According to r²SCAN, Co3CrNaS5 (space group Cm) has a calculated density of 3.83 g cm⁻³, a decomposition energy ΔEd (compound minus competing phases) of 22 meV per atom and an E_coh of 4.14 eV atom⁻¹.

At the r²SCAN level, AuEuSb (space group P63/mmc) shows a maximum magnetic moment on an individual atom of 6.90 Bohr magnetons, a magnetization of 1.01 T, a modulus of the electron spin polarization P(EF) of 79 % and a min(E_non-FM) − EFM of 5 meV per magnetic atom. As measured, it has a saturation moment per atom of 2.273 μB (single crystal, in a saturating field, in the basal plane, Isothermal magnetization at 2 K).